DFT-LDA predicts that CoPt (R-3m) has an average volume per atom of 13 Å³/atom. When CoPt (P4/mmm) is measured, the volume is 13.34 Å³/atom (diffraction).
MACE-MPA-0 (machine-learned potential) gives LuLaN2 (No. 123) an average volume per atom of 16 Å³/atom.
PET-OMat-S (machine-learned potential) predicts that In3Ga5Al2As10 (Pm) has an average volume per atom of 25 Å³/atom.
DFT-LDA predicts that SrMgSe2 (P4/mmm) has an average volume per atom of 25 Å³/atom.
PET-MAD-S 1.6 (machine-learned potential) predicts that germanium triphosphide (No. 166) has an average volume per atom of 18 Å³/atom. In experiments on it, the volume is 17.81 Å³/atom (diffraction).
GGA-PBEsol gives PdCo3 (No. 44) an average volume per atom of 12 Å³/atom.
GGA-PBE gives zirconium(III) nitride (No. 194) an average volume per atom of 12 Å³/atom. In experiments on ZrN (Fm-3m), the volume is 11.99 Å³/atom (diffraction).
GGA-PBEsol gives NaLiZn3Te4 (P-43m) an average volume per atom of 27 Å³/atom.
DFT-LDA predicts that Ga2In4P3As3 (No. 8) has an average volume per atom of 24 Å³/atom.
GGA-PBE gives AlGa5Sb4As2 (No. 5) an average volume per atom of 28 Å³/atom.
MACE-MPA-0 (machine-learned potential) gives Al3ScY2La2O12 (No. 81) an average volume per atom of 11 Å³/atom.
r²SCAN predicts that MoSnO5 (No. 26) has an average volume per atom of 16 Å³/atom.
PET-OMat-S (machine-learned potential) predicts that NiPdCoFe3 (No. 38) has an average volume per atom of 11 Å³/atom.
GGA-PBE gives spinel Rh2NiS4 an average volume per atom of 16 Å³/atom.
PET-MAD-S 1.6+D3(BJ) (machine-learned potential) gives MgHgI4 (P21/m) an average volume per atom of 40 Å³/atom.
MS2 predicts that B2 YZn (Pm-3m) has an average volume per atom of 22 Å³/atom. Measurements on it find a volume of 22.90 Å³/atom (diffraction).
r²SCAN gives WHfS4 (Imma) an average volume per atom of 20 Å³/atom.
GGA-PBE gives PbGeSSe (No. 31) an average volume per atom of 26 Å³/atom.
GGA-PBE gives ilmenite-type sodium metaniobate (No. 148) an average volume per atom of 13 Å³/atom. Experimentally, it has a volume of 12.83 Å³/atom (diffraction).
r²SCAN predicts that Ta3WMo2 (Amm2) has an average volume per atom of 17 Å³/atom.
DFT-LDA gives carbon (No. 166) an average volume per atom of 9 Å³/atom. Experiment gives C (Fd-3m) a volume of 5.67 Å³/atom (313 K, diffraction).
MACE-MPA-0 (machine-learned potential) gives ZrHfSi4 (No. 51) an average volume per atom of 16 Å³/atom.
r2SCAN+D3(BJ)-ATM predicts that Pt3S2Se4 (No. 12) (remark: doubtful: it relaxed to a cell whose proportions differ from the given one's by over 8%) has an average volume per atom of 21 Å³/atom.
GGA-PBEsol gives hafnium zirconate (No. 88) an average volume per atom of 11 Å³/atom.